DFT results

When orthorhombic CaYPd6Au4 in Immm is calculated with DFT (r2SCAN), the V/N is 18.8 A^3/atom.
We ran r2SCAN0 on hexagonal Mg2Mn3O8 in P63mc and found that its magnetic moment per atom is 0.69 μ_B/atom.
We ran PET-MAD-S 1.6 (machine-learned potential) on orthorhombic TaTiSi2 in Amm2 and found that its lowest ω_opt(Γ) (< 0 if imaginary) is 169.8 cm⁻¹.
We ran DFT-PBEsol on trigonal RbAg3Te2 in P-3m1 (biaxially strained by +1.6% in the (0001) plane) and found that its static dielectric constant ε_0 is 8.2.
We ran PET-MAD-S 1.6 (machine-learned potential) on monoclinic Sn2GeSi in C2 and found that its lowest ω_opt(Γ) (< 0 if imaginary) is 59.93 cm⁻¹.
We ran PET-OMAD-S (machine-learned potential) on tetragonal CaRhSi3 in I4mm and found that its bulk modulus B is 103 GPa.
We ran DFT-PBEsol on cubic ScNiSn in F-43m and found that its V/N is 18.8 A^3/atom. In experiments on ScNiSn (Pnma), the volume is 18.03 Å³/atom (diffraction).
When W3Ta in Ama2 is calculated with DFT-PBEsol, the modulus of rigidity (Hill average) is 112.8 GPa, the Hill-averaged Young's modulus is 299.5 GPa, the VRH Poisson's ratio is 0.327, the polycrystalline P-wave velocity is 4.860 km/s, the transverse elastic wave velocity in the polycrystal is 2.465 km/s and the Debye temperature (elastic) is 323.9 K.
We ran DFT (r2SCAN) on cubic NiIr3 in Pm-3m and found that its V/N is 13.5 A^3/atom.
We ran PBEsol+SOC on cubic ZrRhBi in F-43m (remark: without LO-TO splitting) and found that its maximum zone-center phonon frequency (no LO-TO splitting) is 195 cm⁻¹.
When orthorhombic Ti2TaMo3 in Cmmm (+2% [100] uniaxial strain, lateral dimensions fixed) is calculated with hybrid DFT (HSE06) (remark: without LO-TO splitting), the maximum zone-center phonon frequency (no LO-TO splitting) is 251 cm⁻¹.
We ran DFT (r2SCAN) on monoclinic CaCdAl8O14 in C2 (+1.5% [010] uniaxial strain, lateral dimensions fixed) and found that its lowest ω_opt(Γ) (< 0 if imaginary) is 103.4 cm⁻¹, its direction-averaged optical dielectric constant is 2.779 and its long-wavelength index of refraction (isotropic average) is 1.667.